First-principles data

formula; symmetry; system; method; remark; result; measured
gold; -; -; GGA-PBEsol; -; "density of states within about 0.2 eV of the Fermi level 0.284 states/eV per atom; mean Fermi velocity 13.36 10⁵ m/s; shear modulus (Hill average) 23.88 GPa; Young's modulus (Hill average) 68.51 GPa; elastic constant C11 192.8 GPa; elastic constant C12 166.1 GPa"; shear modulus = 27 GPa (polycrystal, pure, annealed), Young's modulus = 78 GPa (fcc), C11 = 186 GPa (fcc), C12 = 169.7 GPa (single crystal, 0 K)
hexagonal FeNiGe; -; +1.6% (11-20) biaxial strain; DFT-LDA; doubtful; "energy relative to the unstrained cell 4.706 meV/atom; mean in-plane stress, positive in tension 3.977 GPa"; -
niobium dioxide; C2/m, no. 12; -; r2SCAN meta-GGA; -; "lattice constant a 13.20 Å; lattice constant b 3.867 Å; lattice constant c 6.838 Å; density 5.112 g/cm³; mean distance to the nearest neighbour 1.928 Å; β of the conventional cell 111.5 °"; NbO2 (I41/a): density = 5.9 g/cm³ (single crystal, 293 K)
Zn3HgS2Se2; Cm; -; Stillinger-Weber (force field); -; volume 22.6 Å³ per atom; -